First-principles data

Crystal & Space group & Case & Functional & Remark & Result & observed \\
\hline
Rh$_3$Sn & P6$_3$/mmc & - & vdW-DF3-opt2 & doubtful: it includes the strain energy of another functional's geometry & formation energy -0.24 eV/atom & - \\
iron diarsenide & Pnnm & 4 GPa & r2SCAN & - & longest distance from Fe to its first shell of neighbours 2.344 Å; change in volume -2.484 % & - \\
Al4Si3GeP4 & Cm & - & r2SCAN & - & mean electron effective mass 0.31 m_e & - \\
L12 GeNi$_3$ & - & biaxial ε$_∥$ = -3%, (111) plane & MS-PBEl & doubtful: the average over energy may be far from the value at the Fermi level itself, and can even change the other way & density of states within about 0.2 eV of the Fermi level 0.561 states/eV per atom & - \\
Co2AlGe & P4/mmm & - & r2SCAN & - & formation energy -0.28 eV/atom & - \\
hexagonal chromium disilicide & - & - & PBEsol & without LO-TO splitting & highest zone-center phonon frequency 483 cm-1 & highest zone-centre phonon 456 cm⁻¹ (single crystal, 295 K, circularly polarised Raman) \\
ordered Sn$_{0.5}$Si$_{0.5}$O$_2$ & P222$_1$ & - & r2SCAN & - & mean electron effective mass 0.65 m_e & - \\
molybdenum disilicide & P4/mmm & - & RPA@r²SCAN & - & formation energy 0.29 eV/atom & MoSi2 (I4/mmm): formation enthalpy -31.48 kcal/mol (298 K) \\
O$_3$PbTa & Pm-3m & - & r2SCAN & - & density of states within about 0.2 eV of the Fermi level 0.425 states/eV per atom & - \\
BaO$_6$S$_2$Sr & R-3 & - & r2SCAN & - & density 3.766 g/cm³; mean distance to the nearest neighbour 1.758 Å; lattice constant a 5.471 Å; lattice constant c 19.65 Å; mean distance from the S site to its 3 nearest neighbours 1.530 Å & - \\
Cd$_3$S$_2$Te$_2$Zn & Pmm2 & - & Stillinger-Weber (force field) & - & transverse speed of sound in a polycrystal 2.231 km/s; elastic Debye temperature 244.8 K & - \\
CsGeHgRbSe$_4$ & I222 & - & r²SCAN+D3(BJ)-ATM & - & static dielectric constant 9.7 & - \\